CsAlF₄ in P4/mbm by r2SCAN+rVV10 => volume 15 Å³/atom; vs experimental value: CsAlF4 (P-62m): volume 16.12 Å³/atom (diffraction)
LaBi₃O₉ in P-31m by r2SCAN+rVV10 => volume 15 Å³/atom
CoIr3Be4 in Im-3m by r²SCAN => volume 10 Å³/atom
Sr₂Mn₂O₅ in Pbam by r²SCAN => volume 12 Å³/atom; vs experimental value: volume 12.58 Å³/atom (diffraction)